r²SCAN run on Mo3Rh [Pm-3n, no. 223] finished: volume = 15.3 Å^3/atom
GGA-PBEsol run on Pd2Sn3 [P63/mmc, no. 194], (10-10) biaxial strain, ε = -1.5% finished: volume = 20.9 Å^3/atom
HSE run on ScCr2Ge2 [I4/mmm, no. 139], (001) biaxial strain, ε = -1% finished: volume = 17.1 Å^3/atom
SevenNet-l3i5 (machine-learned potential) run on Rb2CsRuF6 [Fm-3m, no. 225] finished: volume = 22.0 Å^3/atom
GGA-PBEsol run on Nb2Co4AlGa [I-4m2, no. 119] finished: volume = 12.6 Å^3/atom
GGA-PBEsol run on CaRuC [P4/nmm, no. 129] finished: volume = 18.5 Å^3/atom
r²SCAN run on Ag5Te2Se [C2/c, no. 15], (001) biaxial strain, ε = +1.2% finished: volume = 26.6 Å^3/atom
GGA-PBEsol run on Hg4SSeTe2 [P1, no. 1] finished: volume = 30.8 Å^3/atom
r2SCAN+D3(BJ) run on C14H14N4O6 [P-1, no. 2], under 3 GPa finished: volume = 7.8 Å^3/atom [experiment: C14H14N4O6 (P-1) at ambient pressure: volume = 9.09 Å³/atom (100 K, diffraction)]
DFT-LDA run on LiAl2 [Fm-3m] finished: volume = 16.9 Å^3/atom
r²SCAN run on YScN2 [R-3m, no. 166] finished: volume = 13.1 Å^3/atom
rev-vdW-DF2 run on ZrSn3Se8 [P-3m1] finished: volume = 26.1 Å^3/atom